Pb2ZrRuO6 (C2/m) | WC (remark: doubtful: it includes the strain energy of another functional's geometry) | formation energy from the elements -1.94 eV per atom
B2NP (R3m) | optB88-vdW | calculated band gap Eg 0.75 eV
AgCu2Sb (F-43m) | PET-OMat-S (machine-learned potential) | elastic stiffness coefficient c11 62.84 GPa | elastic stiffness coefficient c12 107.5 GPa | elastic stiffness coefficient c44 -43.72 GPa
BaSr2Zr3O9 (P4/mmm) | MACE-MPA-0+D3(BJ) (machine-learned potential) (remark: without LO-TO splitting) | maximum zone-center phonon frequency (no LO-TO splitting) 812 1/cm
ordered Ti0.5Hf0.5O2 (Cmmm) | GLLB-SC | electron effective mass 1.21 m_0
SnMoSSe3 (P3m1) | LDA | volume 20.8 Å³/atom
ordered In0.5Ga0.5P0.5Sb0.5 (I-4m2) | PBEsol+D3 | ΔE vs. Pmm2 order 6.334 meV atom⁻¹
hcp Sc (P63/mmc), at 1.5 GPa | r2SCAN | volume 24.3 Å³/atom; vs experiment: Sc (P63/mmc) at ambient pressure: volume = 25.00 Å³/atom (diffraction)
InAlAsSb (P3m1) | PBE+D3(BJ) | lowest zone-center optical phonon frequency (negative if imaginary) 37.95 1/cm
VMoN2 (P63/mmc), cell parameters taken from MnMoN2 | LDA | electronic DOS in a window of about ±0.2 eV centered on the Fermi energy 0.428 states/eV per atom
Cd2ZnTe3 (P3m1) | PBE | K0 37 GPa
NbCr2RuCN (Pm), +1% biaxial strain in the (001) plane | PBE | calculated band gap Eg 0.00 eV
KScCo2O6 (P4/mmm) | PBEsol | calculated band gap Eg 0.00 eV
ScTaCl8 (P2) | r2SCAN+rVV10 (remark: doubtful: it includes the strain energy of another functional's geometry) | formation energy from the elements -1.92 eV per atom
Sr2ZrRuO6 (I4/m) | PBE | formation energy from the elements -2.57 eV per atom
Ta2NbMoP4 (P3m1), +3% biaxial strain in the (0001) plane | PET-OMAD-S (machine-learned potential) | volume 15.6 Å³/atom